Computed values

formula	symmetry	case	experiment	theory	atomic volume [Å3/atom]
wurtzite InP	P63mc	at 3 GPa	InP (F-43m) at ambient pressure: volume 25.41 Å³/atom (diffraction)	PBE+D3	24.8